Computed values

LDA+U run on trigonal H2FeO2 [No. 164], isolated sheet, 3L (remark: doubtful) finished: magnetic moment = 0.80 μB per atom
HSE06@PBE run on orthorhombic SiO2 [No. 33], (010) surface plane, 7.0 Å thick finished: computed electronic band gap = 5.54 eV [experiment: bulk SiO2 (quartz, P3121): band gap 9.0 eV (approximate)]
rev-vdW-DF2 run on WNi [P4/mmm] finished: DOS near EF (about ±0.4 eV) = 0.877 states/eV per atom
LDA run on orthorhombic HfSnO4 [No. 65], (010) surface plane, 3.4 Å thick (remark: doubtful: it includes the strain energy of another functional's geometry) finished: E_surf = 2.32 J/m²
PBEsol run on rhombohedral ScBi2AlO6 [No. 146], neutral Al vacancy, supercell size: 40 atoms finished: maximum local spin moment = 0.046 μB
PBE run on monoclinic IrPt3Si4 [No. 6], neutral Si antisite on the Pt site (site 3 of 3), supercell size: 32 atoms finished: DOS near EF (about ±0.4 eV) = 0.262 states/eV per atom
PET-OMAD-S (machine-learned potential) run on Hf3TiC2N2 [P4mm] finished: incompressibility = 244 GPa
HSE06@PBE run on rhombohedral InAlPSb [No. 160], (11-20) surface plane, 6.4 Å thick finished: CBM depth below vacuum = 4.44 eV
MACE-MPA-0 (machine-learned potential) run on cubic LaFeO3 [No. 221] finished: incompressibility = 172 GPa [experiment: LaFeO3 (Pnma): bulk modulus 172 GPa (high-pressure diffraction)]
PBEsol run on LiBaH3 [Pm-3m], neutral Li vacancy, 40-atom cell, from the pure elements finished: formation energy E_f = 3.19 eV
PBE run on orthorhombic ordered Sn0.5Si0.5O2 [No. 65], neutral Sn vacancy, supercell size: 24 atoms (remark: doubtful: the moment doesn't fit the electron count, so bands are partly filled on this k-mesh) finished: computed largest Eg near the Fermi energy = 1.495 eV, computed highest occupied to lowest unoccupied eigenvalue gap = 0.000 eV
PBE run on rhombohedral FePd [No. 166] (remark: without LO-TO splitting) finished: highest-frequency Γ mode without LO–TO splitting = 231 cm⁻¹
PBE run on monoclinic ordered Ga0.75Al0.25N [No. 8], (010) surface plane, 4.7 Å thick finished: CBM depth below vacuum = 3.90 eV
r2SCAN run on triclinic Ga2Al4P2Sb3As [No. 1] finished: mixing enthalpy with respect to Cm GaAl2PAs2 and Cm GaAl2PSb2 = 7.420 meV/atom
PBE+D3(BJ) run on Al4TeSeS2 [P3m1] finished: cell length a = 3.728 Å, cell length c = 16.14 Å
SevenNet-0+D3(BJ) (machine-learned potential) run on Sn3GeSSe7 [Pm], sheet, 2 layers finished: cleavage energy Ecl = 0.31 J/m²
LDA run on InGaN2 [Pmc21], (010) surface, 17.7 Å film finished: CBM depth below vacuum = 5.07 eV
PET-MAD-S 1.6 (machine-learned potential) run on rhombohedral V3Sb2 [No. 166] finished: E_form = -0.20 eV per atom
PBEsol run on hexagonal GeSb2Te4 [R-3m] (remark: doubtful) finished: DOS near EF (about ±0.2 eV) = 0.297 states/eV per atom
LAK run on Sc3SnC [Pm-3m], neutral Sc interstitial, 35-atom cell, from the pure elements (remark: doubtful: it includes the strain energy of another functional's geometry) finished: formation energy E_f = 6.17 eV
HSE06@PBE run on rhombohedral PbSnSSe [No. 160], (11-20) surface plane, 10.7 Å thick finished: computed electronic band gap = 0.96 eV
rev-vdW-DF2 run on trigonal PbZrBr6 [No. 149], isolated sheet, 2L finished: CBM depth below vacuum = 4.43 eV
HSE06 run on YScGa4N6 [Cm], Zn substituting for Ga (site 2 of 2), 12.5% Zn finished: computed largest Eg near the Fermi energy = 3.229 eV, net magnetic moment of the simulation cell (spin only) = 1 μB, maximum local spin moment = 0.229 μB
PBE run on tetragonal Hf4SnGeSi2O16 [No. 115], neutral O vacancy (site 3 of 4), 24 atoms per supercell, pure elements as reference finished: formation energy E_f = 3.34 eV
r2SCAN run on MoSeTe [P63mc] finished: average electron effective mass = 0.56 m_e
PBEsol run on rhombohedral Y2ScGaN4 [No. 160], (11-20) surface plane, 8.2 Å thick finished: CBM depth below vacuum = 2.55 eV
LDA run on Ti2CO2 [I-4m2], (100) surface, 6.5 Å film finished: vacuum work function = 4.09 eV
SevenNet-0 (machine-learned potential) run on orthorhombic NaMnFeAs2 [No. 67] finished: incompressibility = 44 GPa
WC run on orthorhombic FeCo2O4 [No. 74], Mn-for-Co substitution (4-fold site), 25% Mn-doped finished: DOS near EF (about ±0.4 eV) = 0.659 states/eV per atom, degree of spin polarisation around EF = -64.16 %, net magnetic moment of the simulation cell (spin only) = 10 μB, maximum local spin moment = 3.999 μB
PBE+D3(BJ) run on monoclinic TiSnS2Se2 [No. 6], isolated sheet, number of layers: 1 finished: computed electronic band gap = 0.00 eV
LDA run on triclinic Sc6YGaN8 [No. 2] (remark: doubtful: the gap is so narrow that the bands may be inverted) finished: harmonic mean of the directional hole effective masses = 0.360 m_e
PBEsol run on monoclinic Al2GeSiO7 [No. 8], F-for-O substitution (site 5 of 5), 14.3% F-doped finished: net magnetic moment of the simulation cell (spin only) = 1 μB